With LDA, we obtain for GaAl3N2P2 (P3m1) (+4.5% (0001) biaxial strain) a volume of 16 Å³ per atom.
Calculations on LaYSc2Sb2 (Imma) with HSE06 yield a volume of 27 Å³ per atom.
With OFR2, we obtain for Mg5CdPt4Au2 (I4/mmm) a volume of 16 Å³ per atom.
Calculations on ZrAl2Ge (I4/mmm) with rev-vdW-DF2 yield a volume of 17 Å³ per atom.
Calculations on LuMo5 (P4/mmm) (+1% uniaxial strain parallel to [100]) with PET-OMAD-S (machine-learned potential) yield a volume of 17 Å³ per atom.
Calculations on Ba2SnOS3 (Immm) with PBEsol+U yield a volume of 24 Å³ per atom.
With r2SCAN+rVV10, we obtain for Sn2PbSi (R3m) a volume of 32 Å³ per atom.
Calculations on TaPt5 (Cmmm) (4 GPa) with PET-MAD-S 1.6 (machine-learned potential) yield a volume of 15 Å³ per atom.
With PBEsol, we obtain for Ga7P4Sb3 (R3m) a volume of 24 Å³ per atom.
With rVV10, we obtain for ZrSnSe4 (P2/m) a volume of 27 Å³ per atom.
With rev-vdW-DF2, we obtain for SrInAlGe2 (P3m1) a volume of 26 Å³ per atom.
With PBEsol, we obtain for Hf3TiO8 (P-43m) a volume of 11 Å³ per atom.
Calculations on CaRhP (P6_3/mmc) with PBEsol yield a volume of 19 Å³ per atom.
As measured, LiCa4B3N6 (Im-3m) has a volume of 12.86 Å³/atom (diffraction). With r2SCAN, we obtain for LiCa4B3N6 (Im-3m) a volume of 13 Å³ per atom.
With PBEsol, we obtain for BaPd2Si (R-3m) a volume of 22 Å³ per atom.
With r2SCAN+D3(BJ)-ATM, we obtain for MgAg2SnS4 (P-42m) a volume of 24 Å³ per atom.